formula  symmetry  case  functional  remark  result  experiment
B19 TiAu  -  -  EAM (force field)  -  volume 17.9 Å³ per atom  TiAu (Pm-3m): volume 17.23 Å³/atom (diffraction)
delafossite AgScO2  R-3m  -  MACE-MPA-0 (machine-learned potential)  -  volume 14.3 Å³ per atom  -
Ti4CdAu  Pmmn, No. 59  superlattice with 2/2 periodicity  r2SCAN  -  density 7.911 g/cm³; mean distance to the nearest neighbour 2.836 Å; lattice constant a 3.033 Å; lattice constant b 11.49 Å; lattice constant c 6.034 Å; mean distance from Au to its 12 nearest neighbours 2.931 Å  -
Cd3MgSe2S2  R3m  2 + 2 superlattice  r2SCAN  -  volume 26.4 Å³ per atom  -
Nb2Mo4Co3Ru3  Pmm2  2 + 2 superlattice  r2SCAN  -  density of states within about 0.4 eV of the Fermi level 0.946 states/eV per atom; spin polarisation near the Fermi level -15.24 %; largest spin moment on one atom 1.350 μB  -
MgZnC3  P2/c  2 + 2 superlattice  PBEsol  -  volume 12.2 Å³ per atom  -
PtAuAg2  R-3m, No. 166  superlattice with 1/1 periodicity  WC  doubtful: it includes the strain energy of another functional's geometry  energy of formation -0.04 eV per atom  -
CrCu3  Pm-3m, No. 221  -  r2SCAN  not the ground state; doubtful  energy of formation 0.16 eV per atom  -
Hf4GaSn  P4/mcc, No. 124  superlattice with 1/1 periodicity  r2SCAN  -  density of states within about 0.4 eV of the Fermi level 0.711 states/eV per atom  -
V2SnSb  Pmma, No. 51  superlattice with 2/2 periodicity  r2SCAN  -  density 7.281 g/cm³; mean distance to the nearest neighbour 2.715 Å; lattice constant a 9.447 Å; lattice constant b 4.554 Å; lattice constant c 10.89 Å; mean distance from Sn to its 6 nearest neighbours 2.759 Å  -
BaRh3Pb2  P6/mmm, No. 191  -  OFR2  -  density of states within about 0.4 eV of the Fermi level 0.497 states/eV per atom  -
SnHgSe2  -  sheet, two layers, parallel, Se over a hollow  HSE06+D3(BJ)  -  calculated band gap 0.20 eV  -
ordered HfI2.5Br0.5  Amm2, No. 38  -  HSEsol  -  calculated band gap 0.00 eV  -
B2 PdCu  Pm-3m, No. 221  -  PBEsol  -  density of states within about 0.4 eV of the Fermi level 1.157 states/eV per atom  -
ordered InAl0.5Ga0.5NAs  Pc, No. 7  superlattice with 2/2 periodicity  optB88-vdW  -  density of states within about 0.4 eV of the Fermi level 0.092 states/eV per atom  -
fluorite-type PtAl2  Fm-3m  -  EAM (force field)  -  elastic constant C11 132.4 GPa; elastic constant C12 112.2 GPa; elastic constant C44 -22.00 GPa  -
Sc4Au2TlCd  P4/mmm, No. 123  superlattice with 1/1 periodicity  WC  -  density of states within about 0.4 eV of the Fermi level 0.936 states/eV per atom  -
Zr2Ti2Mn3Rh  P4/mmm, No. 123  superlattice with 4/4 periodicity  PET-OMat-S (machine-learned potential)  doubtful: it relaxed to a cell whose proportions differ from the given one's by over 8%  volume 15.2 Å³ per atom  -
GeSeS  Pmmn  4 + 4 superlattice  r2SCAN+D3(BJ)  -  energy of formation -0.34 eV per atom  -
ScCuSi  Pnma, No. 62  -  PBEsol  -  volume 15.2 Å³ per atom  -
CeZrS4  P4/mmm  1 + 1 superlattice  MS-PBEl  -  median energy of the optical transitions 2.794 eV  -
YCoBi2  P4/nmm  -  MACE-MPA-0 (machine-learned potential)  -  energy of formation -0.34 eV per atom  -
La2TeSO2  Aem2, No. 39  superlattice with 2/2 periodicity  PBEsol  -  energy of formation -2.59 eV per atom  -
W8CoNi  P4/m, No. 83  superlattice with 1/1 periodicity  EAM (force field)  -  shear modulus (Hill average) 118.4 GPa; Young's modulus (Hill average) 302.9 GPa; Poisson's ratio (Hill average) 0.280; longitudinal speed of sound in a polycrystal 4.737 km/s; transverse speed of sound in a polycrystal 2.620 km/s; elastic Debye temperature 350.1 K  -
SiGeO4  I-4  3 + 3 superlattice  r2SCANh  -  calculated band gap 6.01 eV  -
Ir4GaSn2Pb  P-6m2, No. 187  superlattice with 1/1 periodicity  PET-OMat-S (machine-learned potential)  -  elastic constant C44 84.18 GPa; Poisson's ratio (Hill average) 0.350; longitudinal speed of sound in a polycrystal 3.938 km/s; transverse speed of sound in a polycrystal 1.891 km/s; elastic Debye temperature 234.6 K  -
MoPt2-type VPt2  -  -  LDA  -  density of states within about 0.4 eV of the Fermi level 0.695 states/eV per atom  -
MnCoFe2Al8  P4/mmm, No. 123  superlattice with 2/2 periodicity  PBEsol  -  density 4.839 g/cm³; mean distance to the nearest neighbour 2.479 Å; lattice constant a 2.993 Å; lattice constant c 33.81 Å; mean distance from Mn to its 8 nearest neighbours 2.492 Å; mean distance from Co to its 8 nearest neighbours 2.479 Å  -
SrNiSn  C2/m, No. 12  -  SevenNet-0 (machine-learned potential)  -  shear modulus (Hill average) 16.92 GPa; Young's modulus (Hill average) 44.86 GPa; highest zone-centre vibration of the computed cell 194.7 cm⁻¹; Poisson's ratio (Hill average) 0.326; longitudinal speed of sound in a polycrystal 3.345 km/s; transverse speed of sound in a polycrystal 1.701 km/s  -
ordered HfZrCSe0.5S0.5  P-6m2, No. 187  superlattice with 3/3 periodicity  HSE06  -  density of states within about 0.4 eV of the Fermi level 0.176 states/eV per atom  -
In2SeS  -  sheet, two layers, turned 180°, S over Se  r2SCAN+rVV10  doubtful  electron affinity 4.31 eV  -
Y4PdAuPb2  P-1  2 + 2 superlattice  r2SCAN  -  density of states within about 0.4 eV of the Fermi level 0.600 states/eV per atom  -